Compound	Space group	Case	experimental value	Theory	Remark	Result
Ge$_{4}$SSe$_{2}$Te	Pm, #6	-	-	rev-vdW-DF2	doubtful: the k-points may have missed a band edge, or a crossing of bands	mean electron effective mass 0.24 electron masses
rhombohedral Al4C3	R-3m	-1.5% biaxial strain in the (0001) plane	unstrained Al4C3 (R-3m): band gap 2.3 eV (single crystal, optical absorption)	SCAN	-	calculated band gap 1.62 eV
VHfCN	R3m	+2% uniaxial strain along [1-100]	-	PBEsol	-	mean transverse strain -0.460 %
zinc blende ZnO	-	-3% (110) biaxial strain	unstrained ZnO (P63mc): volume 11.80 Å³/atom (diffraction)	PET-OMat-S (machine-learned potential)	-	volume 12.0 Å³ per atom
VSi$_{3}$C$_{4}$	P3m1, #156	-	-	r²SCAN	-	density of states within about 0.2 eV of the Fermi level 0.152 states/eV per atom; spin polarisation near the Fermi level 29.86 %; largest spin moment on one atom 0.626 μB
niobium vanadium phosphide NbVP$_{2}$	Imm2, #44	-4.5% (001) biaxial strain, out-of-plane dimension fixed	-	PBE	-	density of states within about 0.2 eV of the Fermi level 0.262 states/eV per atom; mean Fermi velocity 2.809 10⁵ m/s; energy relative to the unstrained cell 95.55 meV/atom; mean in-plane stress, positive in tension -25.44 GPa
tantalum niobium phosphide TaNbP$_{2}$	Cm, #8	-	-	HSE06	doubtful: the step to a band edge, which was taken from another method's bands, may not hold here	calculated band gap 0.00 eV
Mn2FePtNi4	Pmm2	+1.5% biaxial strain in the (010) plane	-	PBEsol	-	lattice constant a 3.628 Å; lattice constant b 3.518 Å; lattice constant c 7.263 Å; density 10.67 g/cm³; mean distance to the nearest neighbour 2.489 Å; shortest distance from Fe to its first shell of neighbours 2.464 Å
hafnium zirconium sulfide HfZrS$_{4}$	P$\bar{3}$m1, #164	+3% (0001) biaxial strain	-	PBE+D3(BJ)	-	energy relative to the unstrained cell 18.59 meV/atom; mean in-plane stress, positive in tension 4.452 GPa
Fe$_{4}$Co intermetallic	R$\bar{3}$m, #166	-	-	PBE	doubtful	density of states within about 0.2 eV of the Fermi level 0.537 states/eV per atom
Hf$_{4}$SnGeSi$_{2}$O$_{16}$	P$\bar{4}$m2, #115	+1.5% (001) biaxial strain	-	PBE	-	lattice constant a 6.807 Å; lattice constant c 6.236 Å; density 6.997 g/cm³; mean distance to the nearest neighbour 1.817 Å; shortest distance from Si to its first shell of neighbours 1.653 Å; longest distance from Si to its first shell of neighbours 1.659 Å
pyrite-type OsS$_{2}$	Pa$\bar{3}$, #205	-	-	PET-MAD-S 1.6 (machine-learned potential)	-	bulk modulus 177 GPa
alpha-quartz GeO$_{2}$	-	-	band gap 6.6 eV (hexagonal, quartz type)	GLLB-SC	-	calculated smallest direct gap 6.049 eV
mercury telluride HgTe	I$\bar{4}$m2, #119	-	-	PBE	-	density of states within about 0.2 eV of the Fermi level 0.392 states/eV per atom; mean Fermi velocity 11.05 10⁵ m/s
AlBAs$_{2}$	P$\bar{4}$m2, #115	-	-	PBE+D3(BJ)	-	shear modulus (Hill average) 63.94 GPa; Young's modulus (Hill average) 155.5 GPa; elastic constant C11 182.4 GPa; elastic constant C12 21.62 GPa; elastic constant C13 57.97 GPa
VNb5N6	P-6m2	-1% biaxial strain in the (11-20) plane	-	PBE	-	lattice constant a 2.940 Å; lattice constant c 16.31 Å; density 8.089 g/cm³; mean distance to the nearest neighbour 2.164 Å; shortest distance from V to its first shell of neighbours 2.103 Å; longest distance from V to its first shell of neighbours 2.123 Å
HGaO$_{2}$	P2$_{1}$3, #198	-	HGaO2 (Pnma): band gap 4.9 eV (nanostructure, UV-vis absorption)	PBE	-	calculated band gap 2.35 eV
WSO$_{6}$	P4/mmm, #123	-	-	HSE06	-	calculated band gap 0.00 eV
potassium cadmium chloride KCdCl$_{3}$	Pm$\bar{3}$m, #221	-	KCdCl3 (Pnma): formation enthalpy -844.7 kJ/mol (298 K, quoted from Glushko's handbook)	SevenNet-l3i5 (machine-learned potential)	-	formation energy -1.46 eV per atom
manganese telluride MnTe	Cmcm, #63	-	MnTe (NiAs type, P63/mmc): ordered moment 5 μB (for Mn)	HSEsol	-	largest spin moment on one atom 4.286 μB
Bi$_{3}$Sb$_{3}$Se$_{4}$S$_{2}$	P3m1, #156	-	-	r²SCAN+D3(BJ)	-	volume 28.0 Å³ per atom
Hf3Pt	P63/mmc	-	-	PBEsol	-	density of states within about 0.2 eV of the Fermi level 1.047 states/eV per atom
tungsten oxide WO$_{3}$	P1, #1	-	WO3 (P21/c): density 7.16 g/cm³	PBE	-	lattice constant a 7.394 Å; lattice constant b 7.711 Å; lattice constant c 8.167 Å; density 5.890 g/cm³; mean distance to the nearest neighbour 1.827 Å; shortest distance from W to its first shell of neighbours 1.716 Å
zinc blende AlP	F$\bar{4}$3m, #216	+2% (001) biaxial strain, out-of-plane dimension fixed	-	PBE	-	energy relative to the unstrained cell 9.226 meV/atom; mean in-plane stress, positive in tension 3.352 GPa